Task: estimate the DFT (r2SCAN) result for 36H-SiC (P3m1) (+1.5% uniaxial strain along [0001]).
Answer: average volume per atom 10.5 Å3/atom
Experiment gives unstrained SiC (P3m1) a volume of 10.33 Å³/atom (diffraction).

Task: estimate the GAM result for 1T-titanium diselenide (at 4 GPa, starting from the octahedral 1T phase).
Answer: density of states within about 0.2 eV of the Fermi energy 0.336 states/eV per atom and mean Fermi velocity ⟨vF⟩ 4.022 10⁵ m/s

Task: estimate the PET-OMat-S (machine-learned potential) result for Ti2PdSb3 (P-4m2).
Answer: arithmetic mean of the Voigt and Reuss shear moduli 34.55 GPa, Young's modulus (Voigt–Reuss–Hill average) 92.51 GPa, elastic tensor component C11 122.2 GPa, elastic tensor component C12 103.2 GPa, elastic tensor component C13 63.59 GPa and elastic tensor component C33 156.5 GPa

Q: What does DFT (PBEsol) give for Pb2HgSe2Cl2 (C2/m)?
A: The orientationally averaged effective hole mass (harmonic average) is 2.194 mₑ.

Task: estimate the PET-OMat-S (machine-learned potential) result for MnCu3Fe6Al6 (C2) (+1% equibiaxial strain in (010)).
Answer: average volume per atom 12.3 Å3/atom

Task: estimate the DFT (r2SCAN) result for Mg4GaSn5 (P4/mmm).
Answer: density of states within about 0.2 eV of the Fermi energy 0.405 states/eV per atom

Task: estimate the DFT (r2SCAN) result for HfTiMo2Si4 (Pmm2) (under an applied pressure of 1.5 GPa).
Answer: unit-cell parameter a 3.172 Å, unit-cell parameter b 7.886 Å, c 4.869 Å, mass density 7.235 g/cc, mean nearest-neighbour distance 2.579 Å and smallest first-neighbour distance of hafnium 2.683 Å

Q: What does PET-MAD-S 1.6 (machine-learned potential) give for Rb2MgZnF6 (Fm-3m) (on the lattice of Rb2MgCdF6)?
A: The polycrystalline longitudinal elastic wave velocity vl is 4.605 km s⁻¹, the S-wave velocity of the polycrystalline material is 2.656 km s⁻¹ and the Debye temperature from elastic wave velocities is 355.6 K.

Task: estimate the SevenNet-l3i5 (machine-learned potential) result for CrPt12Sn3 (P4/mmm).
Answer: average volume per atom 16.4 Å3/atom

Task: estimate the MACE-MPA-0 (machine-learned potential) result for Sr3Sb2O8 (R-3m) (remark: doubtful: the cell is unstable against strain in DFT).
Answer: elastic tensor component C11 102.0 GPa, elastic tensor component C12 42.30 GPa, elastic tensor component C13 64.47 GPa, elastic tensor component C33 206.7 GPa and elastic tensor component C44 -31.50 GPa

Task: estimate the MS2 result for manganese germanium nitride (R-3m) (remark: not the ground state).
Answer: calculated band gap Eg 0.00 eV
In the lab, MnGeN2 (Pna21) shows a band gap of 2.5 eV (powder, diffuse reflectance).

Q: What does PBEsol+DMFT give for ZrPdAg (I4mm)?
A: The calculated band gap Eg is 0.00 eV.

Q: What does GFN1-xTB (tight binding) give for ordered Zr0.75Ti0.25Se2 (Cmmm) (under uniaxial strain of +3% in the [010] direction, other dimensions fixed)?
A: The strain energy Es is 9.435 meV atom⁻¹ and the uniaxial tensile stress (negative in compression) is 4.011 GPa.

Q: What does SevenNet-0 (machine-learned potential) give for CoNi7 (Fm-3m)?
A: The bulk elastic modulus is 226 GPa.

Task: estimate the HISS result for tetragonal bilayer strontium ruthenate (+2% equibiaxial strain in (110)).
Answer: net spin moment 0.33 Bohr magnetons per atom

Q: What does DFT (r2SCAN) give for La3MnAlS7 (P6_3) ((0001)-layered antiferromagnetic order)?
A: The largest single-site spin moment (m_max) is 4.297 μB and the energy relative to the FM-initialized state is -97.71 meV per Mn atom.

Task: estimate the DFT (PBEsol) result for rutile SnO2 (P42/mnm).
Answer: average volume per atom 12.1 Å3/atom
In experiments on it, the volume is 11.92 Å³/atom (diffraction).

Task: estimate the r2SCAN+rVV10 result for InBiSe2 (R3m) (+1% axial strain in the [1-100] direction).
Answer: c 23.34 Å, mass density 6.821 g/cc, mean nearest-neighbour distance 2.960 Å, smallest first-neighbour distance of selenium 2.894 Å, largest Se–ligand distance in the first coordination shell 3.037 Å and strain averaged over the two transverse directions -0.330 %

Q: What does BEEF-vdW give for VRu (Imma) (remark: doubtful: it includes the strain energy of another functional's geometry)?
A: The formation energy from the elements is -0.22 eV per atom.

Task: estimate the DFT (PBEsol) result for Ba2ReNiO6 (Fm-3m) (at the lattice parameters of Ba2UNiO6).
Answer: net spin moment 0.17 Bohr magnetons per atom
Measurements on unstrained Ba2ReNiO6 (Fm-3m) find a saturation moment per atom of 0.1 μB.

Task: estimate the DFT (PBEsol) result for Ag3P11 (Cm) (-3% biaxial strain in the (001) plane).
Answer: CBM effective mass 0.42 mₑ

Task: estimate the rev-vdW-DF2 result for SnSeS (P-3m1).
Answer: average volume per atom 24.6 Å3/atom

Task: estimate the DFT-LDA result for C6N6Te3 (P21/m).
Answer: orientationally averaged effective hole mass (harmonic average) 0.552 mₑ

Task: estimate the SCAN result for CoAgCuAl (Pmmm) (remark: doubtful: it includes the strain energy of another functional's geometry).
Answer: formation energy from the elements -0.01 eV per atom

Task: estimate the DFT (r2SCAN) result for ThCuPO (P4/nmm) (+1% equibiaxial strain in (110)).
Answer: unit-cell parameter a 3.898 Å, c 8.389 Å, mass density 8.929 g/cc, mean nearest-neighbour distance 2.400 Å, smallest first-neighbour distance of phosphorus 2.406 Å and largest P–ligand distance in the first coordination shell 2.406 Å
In experiments on unstrained ThCuPO (P4/nmm), a = 3.894 Å.

Q: What does MACE-MPA-0 (machine-learned potential) give for Ni2P (I4/mcm)?
A: The average volume per atom is 11.5 Å3/atom.
When Ni2P (P-62m) is measured, the volume is 11.17 Å³/atom (diffraction).

Task: estimate the DFT (r2SCAN) result for Np2Rh2Sn (P4/mbm) (+1% uniaxial strain along [001]).
Answer: average volume per atom 21.2 Å3/atom

Task: estimate the TM result for PuGa (I4/mmm).
Answer: net spin moment 2.72 Bohr magnetons per atom

Q: What does rev-vdW-DF2 give for TiMn2S6 (C2/m)?
A: The calculated band gap Eg is 0.00 eV.

Task: estimate the hybrid DFT (HSE06) result for IrCo3 (Imm2) (-0.8% equibiaxial strain in (001)).
Answer: calculated band gap Eg 0.00 eV

Task: estimate the DFT (PBEsol) result for MnInF6 (R-3m) (remark: doubtful).
Answer: calculated band gap Eg 0.00 eV

Task: estimate the LAK result for ScSbSe3 (P2_1/m) (remark: doubtful: it includes the strain energy of another functional's geometry).
Answer: formation energy from the elements -1.01 eV per atom